Simulation summary

PBEsol predicts that Si4Ge2CSn [P3m1] (P3m1 order with 27% unlike pairs) has a density of electronic states g(E) within roughly 0.4 eV on either side of the Fermi level of 0.128 states/eV per atom and an energy relative to the P3m1 ordering with 31% unlike pairs of -94.55 meV per atom.

Experimentally, FeSr2O3Cl (P4/nmm) has a = 3.92, c = 14.297 Å. PBEsol predicts that FeSr$_{2}$O$_{3}$Cl [P4/nmm, No. 129] has an a of 3.879 angstrom, a length of lattice vector c of 14.29 angstrom, a density of 4.859 g/cc, an average nearest-neighbor distance ⟨d$_{NN}$⟩ of 2.243 angstrom, a minimum distance from Fe to its nearest neighbors of 1.905 angstrom and a longest Fe bond length in the first coordination shell of 1.963 angstrom.

PBEsol+U predicts that a 2D form of CaH$_{2}$O$_{2}$ has a calculated lowest direct band-gap energy E$_{dir}$ of 3.706 eV.

PBE gives TeMoO$_{6}$ [P4mm, No. 99] an enthalpy of formation of -1.3 eV per atom.

PBE+U predicts that Fe$_{2}$CaGeO$_{6}$ [C2, No. 5] has a max. atomic spin moment m$_{s}$ of 4.310 Bohr magnetons.

PBE predicts that matlockite-type PbFBr has a m$_{h}$* (harmonic average over directions) of 1.283 m₀.

PBEsol predicts that AlInCdO$_{4}$ [R3m, No. 160] ((0001) in-plane biaxial strain of -0.75%) (remark: without LO-TO splitting) has a maximum zone-center phonon frequency (no LO-TO splitting) of 669 1/cm.

TPSS predicts that AuIn2Sn2Sb [R3m] (-1.2% biaxial strain in the (0001) plane) has a density of electronic states g(E) within roughly 0.2 eV on either side of the Fermi level of 0.404 states/eV per atom.

rigid-ion Morse (force field) predicts that ZnMgO$_{2}$ [P3m1, No. 156] (ε_[0001] = -2%, uniaxial) (remark: without LO-TO splitting) has a maximum zone-center phonon frequency (no LO-TO splitting) of 636 1/cm.

WC gives Hf$_{2}$LaKSe$_{6}$ [P4/mmm, No. 123] (remark: doubtful: the gap is so narrow that the bands may be crossed or inverted) a calculated lowest direct band-gap energy E$_{dir}$ of 0.517 eV.

PW91 gives Cd$_{2}$Zn$_{3}$MgO$_{6}$ [Cm, No. 8] ((100) in-plane biaxial strain of -1%) a m$_{h}$* (harmonic average over directions) of 0.431 m₀, a strain-induced change in total energy of 1.137 meV per atom and an average of the two in-plane principal stresses (tension taken as positive) of -1.404 GPa.

r2SCAN gives In$_{3}$Sc$_{2}$Y$_{3}$N$_{8}$ [Cm, No. 8] an a of 21.98 angstrom, a length of lattice vector b of 3.349 angstrom, a length of lattice vector c of 5.737 angstrom, a density of 6.427 g/cc, an average nearest-neighbor distance ⟨d$_{NN}$⟩ of 2.321 angstrom and a β angle of the conventional unit cell of 95.66 deg.

In the lab, CdTiO3 (R-3) shows a static permittivity of 20 (powder, along c, infrared reflectance). PBEsol predicts that ilmenite-type cadmium titanate has an ε$_{s}$ of 22.

LDA predicts that ZrHfN$_{2}$ [P4/mmm, No. 123] ((001) in-plane biaxial strain of -1%) has a density of electronic states g(E) within roughly 0.2 eV on either side of the Fermi level of 0.295 states/eV per atom, a mean magnitude of the group velocity on the Fermi surface of 10.43 10⁵ m/s, a strain-induced change in total energy of 5.554 meV per atom and an average of the two in-plane principal stresses (tension taken as positive) of -7.577 GPa.

PBEsol predicts that PbSnCaCl$_{6}$ [P312, No. 149] ((0001) in-plane biaxial strain of -2.4%) has a calculated lowest direct band-gap energy E$_{dir}$ of 2.932 eV.

CHGNet 0.3.0 (machine-learned potential) predicts that BaSiO$_{2}$S [P4/mmm, No. 123] (P = 10 GPa) has a mean atomic volume of 14 A^3/atom.